First-principles data

At the HSE06 level, rhombohedral cesium potassium rhodium chloride (CsK₂RhCl₆) in R3̄ (under an applied pressure of 6 GPa) shows a volume per atom of 25.0 A^3/atom.
At the r2SCAN level, tetragonal yttrium scandium indium nitride (YSc₂InN) in P4/mmm (ε_[110] = -0.75%, uniaxial) shows a mean ε_trans of 0.114 %.
According to HSE06, rhombohedral Ge₃Si₄C₇ in R3m has a theoretical band gap of 2.66 eV.
At the PBEsol level, hexagonal rubidium cesium scandium selenide (RbCsSc₂Se₄) in P6̄m2 shows a frequency of the lowest Γ-point optical mode (negative values denote imaginary frequencies) of 41.88 cm-1, an orientationally averaged electronic relative permittivity ε_r,∞ of 6.820, a static refractive index n(0) averaged over directions of 2.611 and a n_e − n_o of -0.374.
At the PET-OMAD-S (machine-learned potential) level, CuGeSiP3 in Cm shows an isotropic shear modulus μ (Hill approximation) of 44.53 GPa, a Young's modulus (Voigt–Reuss–Hill average) of 115.4 GPa, an isotropic Poisson ratio (VRH) of 0.296, a polycrystalline longitudinal sound velocity of 6.288 km/s, a v_t (polycrystal) of 3.384 km/s and a Debye temperature (elastic) of 426.8 K.
According to RS-DDH, Mg4Sb5As3 in P1 has a theoretical band gap of 1.30 eV.
According to LDA, orthorhombic Sr-Zn compound Sr₂Zn₃ in Immm has a theoretical band gap of 0.00 eV.
According to PBEsol, trigonal sodium lithium beryllium phosphide (NaLiBe₂P₂) in P3̄m1 has a cell parameter a of 3.642 Å, a unit cell dimension c of 7.898 Å, a mass density of 2.011 g/cm³ and an average nearest-neighbor distance ⟨d_NN⟩ of 2.358 Å.
According to PBEsol, YTi3Al8 in R3m has a volume per atom of 16.8 A^3/atom.
At the LDA level, cubic Cs₃OI in Pm3̄m (using the Rb₃OI cell parameters) shows a theoretical band gap of 0.52 eV.
At the SevenNet-l3i5 (machine-learned potential) level, tetragonal Ba₂Mg₄P₂SbAs in I4mm shows a volume per atom of 31.0 A^3/atom.
According to LDA, monoclinic cesium rubidium bismuth fluoride (CsRbBi₂F₈) in C2 has a volume per atom of 18.2 A^3/atom.
At the mBEEF level, Ru2CuAl3 in Cmmm (remark: doubtful: it includes the strain energy of another functional's geometry) shows an E_form of -0.76 eV/atom.
According to SevenNet-0 (machine-learned potential), cubic nickel germanide (NiGe) in P2₁3 has a volume per atom of 13.0 A^3/atom. In the lab, NiGe (Pnma) shows a volume of 13.40 Å³/atom (diffraction).
According to r2SCAN-L, SrAg2GaGe in Imm2 has a density of states within about 0.2 eV of the Fermi energy of 0.372 states/eV per atom.
At the HSE06 level, triclinic CsVOBrCl₃ in P1 (+2% biaxial strain in (100), no Poisson relaxation) shows a theoretical band gap of 2.24 eV.
At the r2SCAN level, triclinic calcium vanadium oxide (Ca₂V₂O₇) in P1̄ (ε_[010] = -1.5%, uniaxial) shows a frequency of the lowest Γ-point optical mode (negative values denote imaginary frequencies) of 59.51 cm-1, an orientationally averaged electronic relative permittivity ε_r,∞ of 3.803 and a static refractive index n(0) averaged over directions of 1.950.
At the LDA level, monoclinic CsRb₂InBr₂Cl₂ in P2/m shows a volume per atom of 35.0 A^3/atom.
At the r2SCAN level, NiCu3Ag2 in P-3m1 shows a cell parameter a of 2.691 Å, a unit cell dimension c of 12.77 Å, a mass density of 9.641 g/cm³ and an average nearest-neighbor distance ⟨d_NN⟩ of 2.578 Å.
At the r2SCAN level, rhombohedral CdScAsSe in R3m shows an E_form of -0.97 eV/atom.
At the r2SCAN+SOC level, rhombohedral Mg-Y-Cu-Ag compound MgYCu₃Ag in R3m shows an E_form of -0.20 eV/atom.
According to PET-MAD-S 1.6 (machine-learned potential), tetragonal cadmium yttrium scandium carbide (CdY₂ScC) in P4/mmm (remark: without LO-TO splitting) has a highest phonon wavenumber at q = 0 (without LO–TO splitting) of 441 cm-1.
According to rev-vdW-DF2, 1T-HfSe2 in P-3m1 has a frequency of the lowest Γ-point optical mode (negative values denote imaginary frequencies) of 93.14 cm-1, an isotropic average of the lattice thermal conductivity tensor at room temperature of 7.756 W m⁻¹ K⁻¹, an in-plane (⊥ c) lattice thermal conductivity at room temperature of 10.57 W m⁻¹ K⁻¹, a lattice contribution to the c-axis thermal conductivity at room temperature of 2.117 W m⁻¹ K⁻¹ and an isotropic average of the lattice thermal conductivity tensor at room temperature in the absence of isotopic disorder of 7.838 W m⁻¹ K⁻¹.
According to PBEsol, rhombohedral gallium aluminum oxide (GaAlO₃) in R32 has a theoretical direct gap E_g,dir of 4.176 eV. In experiments on GaAlO3 (alloy, R-3c), the band gap is 6.45 eV (film, XPS energy-loss onset).
According to PBEsol, tetragonal YC₂ in I4/mmm (uniaxial [110] strain of +2%, laterally clamped) has a frequency of the lowest Γ-point optical mode (negative values denote imaginary frequencies) of 303.2 cm-1.
At the PBEsol+DMFT level, BaMn2Sn2 in I4/mmm shows a maximum dynamically screened moment of a d shell in the paramagnetic state of 3.762 μB and a largest instantaneous d-electron local moment of 3.852 μB.
According to revTPSS, trigonal Ga₂BAs₃ in P3m1 (remark: doubtful: the gap is so narrow that the bands may be crossed or inverted) has a theoretical band gap of 0.14 eV.
At the PET-MAD-S 1.6 (machine-learned potential) level, trigonal scandium gallium aluminum nitride (Sc₂GaAl₃N₆) in P3m1 shows a single-crystal elastic constant C44 of 142.4 GPa, an isotropic Poisson ratio (VRH) of 0.217, a polycrystalline longitudinal sound velocity of 9.738 km/s, a v_t (polycrystal) of 5.856 km/s and a Debye temperature (elastic) of 912.4 K.
According to r2SCAN+D4, tetragonal RbCdF₂Br in P4mm has a frequency of the highest optical mode at Γ in the computed cell of 422.1 cm-1.
According to HSE06+BSE, α-quartz GeO₂ in P3₁21 has a refractive index at λ = 589 nm from the Bethe–Salpeter equation of 1.844. When it is measured, the refractive index is 1.735 (quartz).
According to HSE06, ceria (CeO₂) in Fm3̄m has an E_form of -3.69 eV/atom. In experiments on it, the formation enthalpy is -1088.7 kJ/mol (cerianite, 298.15 K).
At the r2SCAN+SOC level, TaTiRu6 in P4/mmm shows an E_form of -0.20 eV/atom.